Computed values

barium tin oxide Ba2Sn3O8 (C2/m, #12) by r²SCANh -> volume per atom 16.1 Å³ per atom
niobium boride NbB (Fm-3m, #225) by r2SCAN -> volume per atom 12.2 Å³ per atom [observed: NbB (Cmcm): volume = 11.39 Å³/atom (diffraction)]